Calculated properties

cadmium antimonide (CdSb) (Pbca, #61), geometry from r2SCAN plus rVV10 nonlocal correlation by evGW0 -> theoretical least direct gap 0.76 eV
cubic spinel CdCr2O4 by B3LYP -> theoretical least direct gap 4.30 eV
cadmium phosphide (CdP4) (P21/c, #14), at the r²SCAN equilibrium geometry by CAM-B3LYP -> theoretical least direct gap 3.75 eV; vs experiment: band gap = 0.91 eV
Rb3Ta2AsS11 (Cc, #9), geometry from r2SCAN plus rVV10 nonlocal correlation by GLLB-SC -> theoretical least direct gap 3.23 eV; vs experiment: optical gap = 2.21 eV (powder, electronic absorption spectroscopy)
rubidium copper zirconium selenide (RbCuZrSe3) (Cmcm, #63), geometry from r2SCAN plus rVV10 nonlocal correlation by DD-RSH-CAM with spin-orbit coupling -> theoretical least direct gap 1.19 eV; vs experiment: band gap = 0.95 eV (diffuse reflectance)
vacancy-ordered double perovskite Cs2TeI6, geometry from r2SCAN plus rVV10 nonlocal correlation by HSE06 with spin-orbit coupling -> theoretical least direct gap 1.84 eV
barium zinc fluoride (BaZnF4) (Cmc21, #36) by PBE -> theoretical least direct gap 4.70 eV
antifluorite Na2Se, geometry from r2SCAN plus rVV10 nonlocal correlation by G0W0 from PBE -> theoretical least direct gap 3.84 eV
Na2Zn3(SeO3)4 (C2/c), on the r2SCAN structure by HSE06 -> theoretical least direct gap 5.25 eV
Ba5In4Te4S7 (Imm2, #44), geometry from r2SCAN plus rVV10 nonlocal correlation by G0W0 from r2SCAN -> theoretical least direct gap 2.60 eV; vs experiment: band gap = 2.13 eV (optical absorption edge)
Fe2BP3O12 (P63/m) by PBE0 -> theoretical least direct gap 4.97 eV
NaH3Se2O6 (P21/c, #14) by SCAN -> theoretical least direct gap 4.81 eV; vs experiment: optical gap = 4.95 eV (α, single crystal, 293 K, optical absorption edge)
black orthorhombic CsPbI3 by PBE+D3 -> theoretical least direct gap 1.79 eV
Mg3Al2Si3O12 (Ia-3d), on the r2SCAN structure by G0W0 from r2SCAN -> theoretical least direct gap 8.70 eV; vs experiment: band gap = 8.7 eV (pyrope, 300 K, normal-incidence specular reflectance)
rock salt BaO (Fm-3m, #225) by HSE06 -> theoretical least direct gap 3.31 eV; vs experiment: smallest direct gap = 3.98 eV (NaCl type, single crystal, 2 K, direct gap at X point)
lead oxide (Pb3O4) (P42/mbc, #135), at the r²SCAN equilibrium geometry by G0W0 from r2SCAN -> theoretical least direct gap 2.63 eV